Computed values

Task: estimate the r²SCAN+U result for ordered Ba₀.₅Ca₀.₅MnO₃ in P31c, #159.
Answer: cell volume per atom 12.1 A^3/atom

Task: estimate the r²SCAN result for Br₄FeLi₂ in Cmmm, #65.
Answer: cell volume per atom 23.2 A^3/atom

Task: estimate the r²SCAN+rVV10 result for Br₅Cs₂Pd in Cmcm, #63.
Answer: cell volume per atom 36.3 A^3/atom

Measurements on PbSbO2Cl (Cmcm) find a volume of 18.69 Å³/atom (diffraction).
Task: estimate the r²SCAN result for PbSbO2Cl in Cmcm.
Answer: cell volume per atom 19.0 A^3/atom

Q: What does r²SCAN give for AuMg₂Rh in Fm3̄m, #225?
A: The cell volume per atom is 15.8 A^3/atom.

Task: estimate the r²SCAN+rVV10 result for CsRbS in Pnma.
Answer: cell volume per atom 36.3 A^3/atom

Q: What does HSE give for Ba₂CdO₆W in C2/m, #12?
A: The cell volume per atom is 14.6 A^3/atom.

As measured, CuCr2O4 (I41/amd) has a volume of 10.13 Å³/atom (295 K, diffraction).
Q: What does PBE+U give for copper(II) chromite (CuCr₂O₄) in P2₁/c, #14?
A: The cell volume per atom is 10.1 A^3/atom.

Q: What does r²SCAN give for Fe₃SSe₅ in Pmn2₁, #31?
A: The cell volume per atom is 16.0 A^3/atom.

Task: estimate the HSE result for KTh2Se6 in Immm.
Answer: cell volume per atom 28.9 A^3/atom

Task: estimate the GGA-PBE result for F₃Li in I4̄m2, #119 (spin-paired calculation).
Answer: cell volume per atom 15.3 A^3/atom

In the lab, B2BaRh2 (I4/mmm) shows a volume of 17.24 Å³/atom (diffraction).
Q: What does GGA-PBE give for B₂BaRh₂ in I4/mmm, #139?
A: The cell volume per atom is 17.7 A^3/atom.

Q: What does r²SCAN give for K2TiO3 in Cmcm?
A: The cell volume per atom is 15.8 A^3/atom.

Q: What does r²SCAN give for Mn2NiZn in Fm-3m?
A: The cell volume per atom is 13.2 A^3/atom.

When Cs2SiF6 (Fm-3m) is measured, the volume is 19.52 Å³/atom (diffraction).
Q: What does r²SCAN give for Cs2SiF6 in P63mc?
A: The cell volume per atom is 18.4 A^3/atom.

Task: estimate the r²SCAN result for MgP₂Sr₂ in Pnma, #62.
Answer: cell volume per atom 27.3 A^3/atom

Q: What does r²SCAN give for F₄Na₃O₂V in Pc, #7?
A: The cell volume per atom is 12.1 A^3/atom.

Q: What does r²SCAN give for AuGdSn in Pnma, #62?
A: The cell volume per atom is 23.5 A^3/atom.

Q: What does r²SCAN+rVV10 give for CsLuO2 in I-42d?
A: The cell volume per atom is 22.1 A^3/atom.

Task: estimate the r²SCAN result for GeLiNaO₃ in Cm, #8.
Answer: cell volume per atom 12.7 A^3/atom

When Sr2Co2O5 (Ima2) is measured, the volume is 13.36 Å³/atom (diffraction).
Q: What does r²SCAN give for Sr2Co2O5 in P21?
A: The cell volume per atom is 13.4 A^3/atom.

Task: estimate the r²SCAN result for SrMn2Bi2 in P-3m1.
Answer: cell volume per atom 30.1 A^3/atom

Task: estimate the r²SCAN result for AsBrLuO in P3̄m1, #164.
Answer: cell volume per atom 22.7 A^3/atom

Q: What does GGA-PBE give for KNaMgTe2 in P-1?
A: The cell volume per atom is 35.7 A^3/atom.